| Formula | Space group | Case | Method | Result | expt. |
|---|---|---|---|---|---|
| KMg2In4 | Cmmm, no. 65 | - | DFT (PBE) | net spin moment 0.00 μ_B/atom | - |
| LiAlCl4 | Cmcm, no. 63 | - | r2SCAN+rVV10 | net spin moment 0.00 μ_B/atom | - |
| SnPo | R-3m | - | r2SCAN+rVV10 | volume per atom 35.6 Å³/atom | - |
| H3SI | P6_3mc, no. 186 | - | HSE06 hybrid DFT | computed minimum direct band gap 5.20 eV | - |
| PaP3 | C2/m, no. 12 | - | r2SCAN meta-GGA | current spin polarization (I_maj − I_min)/(I_maj + I_min) 0.0 %; smallest unscreened plasma frequency for any polarisation direction 1.71 eV; ħω_p (largest principal component) 3.37 eV; product of bulk resistivity and electron mean free path 24.0 10⁻¹⁶ Ω m²; resistivity × electron MFP, best axis 13.8 10⁻¹⁶ Ω m²; product of bulk resistivity and mean free path along the least favourable axis 46.2 10⁻¹⁶ Ω m² | - |
| LaSe2 | P2_1/c, no. 14 | - | DD-r2SCANH with spin-orbit coupling | computed E_gap 0.81 eV | LaSe2 (P21/c): band gap = 1.06 eV (film, optical transmission) |
| TlNb3S6 | P-62m, no. 189 | - | r2SCAN meta-GGA | polarization-dependent reflectance difference (555 nm) 13 points | - |
| In3NbS2 | P-6m2, no. 187 | wavelength: 886, thickness: 10 | r2SCAN, for the best-conducting or the mean polarisation | first plasmon energy E_p (best-conducting or mean polarisation) 9.51 eV | - |